Q: What does r²SCAN give for MgCuP (F-43m)?
A: The bulk modulus is 87 GPa.

Task: estimate the r²SCAN+U result for AlMoO3 (No. 11).
Answer: volume 11.9 Å³/atom

Task: estimate the r²SCAN+rVV10 result for Ni2Zr3S6 (R3).
Answer: volume 18.2 Å³/atom

Q: What does r²SCAN give for ruthenium tetraphosphide (RuP4) (No. 15)?
A: The formation energy is -0.51 eV/atom.

Q: What does HSE give for Mg3Sb2Se6 (No. 12)?
A: The calculated least direct gap is 1.22 eV and the calculated band gap with spin-orbit coupling is 0.95 eV.

Task: estimate the r²SCANh result for lead zirconate titanate 50/50 (Pb2ZrTiO6) (No. 160).
Answer: static dielectric constant 123.7
Measurements on PbZr0.5Ti0.5O3 (alloy, P4mm) find a static permittivity of 641 (298 K, capacitance bridge).

Q: What does phonons at Γ and the response to a field (r²SCAN) give for Hg11ZnS12 (P1) (temperature: 600, bands: hse06, carriers: electrons, doping: 19)?
A: The static permittivity, as AMSET was given it is 26.8 and the polar phonon's effective energy is 10 meV.

Task: estimate the r²SCAN result for chalcopyrite-type zinc germanium diphosphide.
Answer: formation energy -0.29 eV/atom
Measurements on ZnGeP2 (I-42d) find a formation enthalpy of -96.7 kJ/mol.

Q: What does r²SCAN give for Si2Se3 (C2)?
A: The formation energy is -0.43 eV/atom.

Q: What does r²SCAN give for Mg2FeH6 (Fm-3m)?
A: The volume is 7.1 Å³/atom.
In experiments on Mg2FeH6 (Fm-3m), the volume is 7.38 Å³/atom (diffraction).

Task: estimate the HSE result for Sb12SiO20 (No. 197).
Answer: volume 14.9 Å³/atom

Task: estimate the a learned potential, on a structure that the potential relaxed and DFT didn't result for Rb2Li2Mg3H4F6 (No. 139).
Answer: volume by a learned potential, on a structure that it relaxed and DFT didn't 11.61 Å³ per atom, formation energy by a learned potential, on a structure that it relaxed and DFT didn't -2.236 eV per atom and energy above rivals by a learned potential, on a structure that it relaxed and DFT didn't 38 meV per atom

Task: estimate the DD-r²SCANH with spin-orbit coupling result for NaAsS2 (No. 9).
Answer: calculated band gap 2.69 eV
Experiment gives NaAsS2 (P21/c) a band gap of 2.23 eV.

Q: What does HSE give for MgTeSe (Pmn21)?
A: The calculated least direct gap is 1.23 eV.

Q: What does r²SCAN give for the (001) surface of Li2GeV2O8 (P-4)?
A: The surface energy is 0.32 J/m2.

Q: What does r²SCAN give for Ra2PbTiO6 (No. 225)?
A: The density-of-states mass of the electrons is 0.77 mₑ, the density-of-states mass of the holes is 10.49 mₑ, the electrons' least distance to the next band, among the states near their edge is 1.80 eV, the electron mass in the lightest direction is 0.38 mₑ, the electron mass in the heaviest direction is 0.38 mₑ and the distance from the electrons' edge to the other spin's is 0.00 eV.

Q: What does HSE give for TaW2ReS8 (No. 59)?
A: The calculated least direct gap is 1.84 eV.

Q: What does r²SCAN+rVV10 give for MnNbTe (F-43m)?
A: The formation energy is -0.12 eV/atom.

Q: What does HSE give for SrLu3AlSiO9 (No. 14)?
A: The calculated least direct gap is 6.04 eV.

Q: What does r²SCAN give for the (100) surface of Re2BeB2 (P4/mbm)?
A: The work function is 4.83 eV.

Task: estimate the r²SCAN result for Pt2SnO6(4 0 -1) (No. 12).
Answer: surface energy 0.50 J/m2

Task: estimate the HSE result for tetragonal thallium indium selenide (carriers: both).
Answer: electron mass in HSE06, in the lightest direction 0.37 mₑ, electron mass in HSE06, in the heaviest direction 0.47 mₑ, density-of-states mass of the electrons in HSE06 0.42 mₑ, assured density-of-states mass of the electrons in HSE06 0.42 mₑ, complexity factor of the electrons in HSE06 1 and assured complexity factor of the electrons in HSE06 1

Q: What does r²SCAN give for ordered Zr0.5Ti0.5 (No. 38)?
A: The spin polarisation of the current, negative for the minority spin is 0.00 %, the lowest plasma frequency of any direction is 2.08 eV, the highest plasma frequency of any direction is 2.47 eV, the resistivity times mean free path is 23.0 10⁻¹⁶ Ω m², the resistivity times mean free path, along the best axis is 19.8 10⁻¹⁶ Ω m² and the resistivity times mean free path, along the worst axis is 28.1 10⁻¹⁶ Ω m².

Task: estimate the phonons alone in r²SCAN, at 300 K result for NbVB2 (Amm2).
Answer: mean free path of electrons at 300 K in r2SCAN 13.1 nm

Q: What does r²SCAN+rVV10 give for TlYTe2(0001) (No. 166)?
A: The surface energy is 0.32 J/m2.

Q: What does r²SCAN give for LiFeSi2(1 1 1) (No. 225) (NSP calculation)?
A: The work function is 3.33 eV.

Q: What does r²SCAN+rVV10 give for Pb3Bi3InTe8(01-12) (No. 166)?
A: The surface energy is 0.33 J/m2.

Q: What does r²SCAN give for BaWO3F2 (No. 57)?
A: The density is 5.96 g/cm³, the energy above competing phases is 37 meV/atom and the cohesive energy is 5.99 eV/atom.

Task: estimate the r²SCAN+U result for manganese(II) molybdate (MnMoO4) (No. 88).
Answer: density 5.19 g/cm³ and energy above competing phases 38 meV/atom
As measured, MnMoO4 (monoclinic, C2/m) has a density of 4.05 g/cm³ (298 K).

Q: What does r²SCAN, for the best-conducting or the mean polarisation give for SrY5P2S4 (No. 194)?
A: The energy of the lowest plasmon for the best-conducting or the mean polarisation is 1.92 eV.

Task: estimate the r²SCAN result for CaTi3N4 (No. 166) (anion: N).
Answer: energy of hydrolysis to NH3 -2.12 eV per H₂O

Q: What does Boltzmann equation in PET-MAD, on a structure that the potential relaxed and DFT didn't give for PdSeS (No. 19) (temperature: 300)?
A: The mean lattice thermal conductivity at 300 K by the Boltzmann equation in a learned potential is 10.90 W/(m K), the mean lattice thermal conductivity with one isotope of each element at 300 K by the Boltzmann equation in a learned potential is 11.28 W/(m K), the mean width of the phonons, as a share of their frequency, at 300 K by the Boltzmann equation in a learned potential is 1.18 %, the share of the lattice thermal conductivity that is tunnelling between modes at 300 K by the Boltzmann equation in a learned potential is 0.63 %, the share of the heat-carrying phonons' scattering that is by four-phonon collisions at 300 K by the Boltzmann equation in a learned potential is 13.1 % and the free path beyond which half of the heat is carried at 300 K by the Boltzmann equation in a learned potential is 61.7 nm.